DFT results

formula, space group, case, functional, remark, result, measured
Ni2Ga2Al, P-3m1, +0.5% biaxial strain in the (0001) plane, PBEsol, without LO-TO splitting, ω_max(Γ) 354 1/cm, -
IrMn₂Sn, F-43m, -, HSE06, not the ground state; without LO-TO splitting, ω_max(Γ) 228 1/cm, -
Cl₂CuK, I-42d, -, PET-MAD-S 1.6+D3(BJ) (machine-learned potential), doubtful: it relaxed to a cell whose proportions differ from the given one's by over 8%, E_form -1.41 eV per atom, -
NbMo, Fd-3m, on the lattice of VMo, r2SCAN, -, electronic density of states near the Fermi level (within about 0.2 eV) 0.537 states/eV per atom; average band velocity magnitude at EF 9.285 10⁵ m/s; intraband plasma frequency ωp (isotropic average) 9.780 eV; orientation-averaged ρλ product 5.393 10⁻¹⁶ Ω m², -
BiInO₂Y₆, Fm-3m, "uniaxial [110] strain of +1%, laterally clamped", PBEsol, -, lowest optical-branch frequency at the BZ center (negative for an imaginary mode) 65.12 1/cm, -
AsCd₂CsKP, C2/m, -, PET-MAD-S 1.6 (machine-learned potential), -, volume per atom 31.3 Å³/atom, -
A15 BiNb₃, -, -, SCAN+rVV10, -, volume per atom 18.8 Å³/atom, -
Lu2B, Fm-3m, -, PBEsol, -, bulk elastic modulus 82 GPa, -
Se₅SnZn₄, Imm2, "(001)-plane biaxial strain: +1%, cell clamped out of plane", r2SCAN, -, lowest optical-branch frequency at the BZ center (negative for an imaginary mode) 27.68 1/cm; mean clamped-ion dielectric constant 7.356; long-wavelength refractive index n∞ averaged over polarisation directions 2.712, -
AlCu, Cmme, -, PBEsol, -, volume per atom 13.1 Å³/atom, AlCu (C2/m): volume 14.03 Å³/atom (diffraction)
Al₄Co₅La₂Pt, Cmmm, -, r2SCAN, -, magnetization M 0.29 μB/atom, -
CS₂, Pa-3, -, LDA, -, lowest optical-branch frequency at the BZ center (negative for an imaginary mode) 44.46 1/cm, -
MgHgO2, Pmmn, -, PET-OMAD-S (machine-learned potential), without LO-TO splitting, ω_max(Γ) 568 1/cm, -
AlMoNiW, F-43m, -, HSE06, -, volume per atom 14.1 Å³/atom, -
Al₂Ga₂N₃Sb, Amm2, -, HSE06, -, calculated VBM–CBM gap 0.00 eV, -
O₂SSc₂, P-3m1, -4.5% [0001] uniaxial strain, PBEsol, without LO-TO splitting, ω_max(Γ) 525 1/cm, -
Hf4ZnInN2, P-6m2, -, r2SCAN, -, volume per atom 16.1 Å³/atom, -
BGa₃P₃Sb, Amm2, -, PBEsol, -, lowest optical-branch frequency at the BZ center (negative for an imaginary mode) 74.10 1/cm, -
AgH, P6₃/mmc, -, HSE06, -, lowest optical-branch frequency at the BZ center (negative for an imaginary mode) -1235 1/cm, -
AuCo₂Zr₂, Immm, -, PET-OMat-S (machine-learned potential), -, E_form -0.39 eV per atom, -
CuO, P4₂/mmc, -, PBEsol, -, elastic stiffness c13 146.1 GPa; elastic stiffness c33 376.8 GPa; elastic stiffness c44 9.16 GPa; Poisson's ratio (Voigt–Reuss–Hill average) 0.434, "CuO (C2/c): Poisson's ratio 0.31 (polycrystal, measured elastic data extrapolated to full density)"
α-BMo, -, +1.6% equibiaxial strain in (100), LDA, -, calculated VBM–CBM gap 0.00 eV, "unstrained BMo (α, I41/amd): band gap 0 eV (metallic, no gap)"
CoPdNi4, Cmmm, +0.75% biaxial strain in the (001) plane, PET-OMat-S (machine-learned potential), -, total energy per atom referenced to zero strain 0.929 meV per atom; mean in-plane stress σ∥ (positive = tensile) 1.675 GPa, -
Cd₄SeTe₅Zn₂, P3m1, -, PBEsol, without LO-TO splitting, ω_max(Γ) 215 1/cm, -
zinc-blende BeTe, -, -, DSH, -, "calculated direct gap Eg,dir 4.744 eV", smallest direct gap 4.1 eV (298 K)
CCo₂ScSi, Fmm2, -, r²SCAN+rVV10, -, volume per atom 11.0 Å³/atom, -
Cu3Au-type Ni₃Pt, -, +1% equibiaxial strain in (001), PBEsol+DMFT, -, largest lasting magnetic moment of any d shell in the paramagnetic regime 0.344 μ_B; maximum instantaneous local moment of a d shell 1.058 μ_B; m*/m_band 2.040, -
NaCdIrH6, F-43m, -, PBEsol, -, orientationally averaged effective hole mass (harmonic average) 0.827 m_0; VRH shear modulus G 28.92 GPa; Hill-averaged Young's modulus 74.97 GPa; elastic stiffness c11 97.91 GPa; elastic stiffness c12 43.08 GPa, -
P₂Se, P2₁/m, "(001)-plane biaxial strain: +1.5%, cell clamped out of plane", r²SCAN+D3(BJ), -, lowest optical-branch frequency at the BZ center (negative for an imaginary mode) 77.19 1/cm, -
AsBrCl₅MgRb, P1, -, LDA, -, electron effective mass 1.27 m_0, -
AsBa₄BiHg₂Sb₂, Pm, -, r²SCAN0, -, calculated VBM–CBM gap 1.14 eV, -
AsIn₆N₂PSb₂, Cm, -, PET-OMAD-S (machine-learned potential), -, bulk elastic modulus 59 GPa, -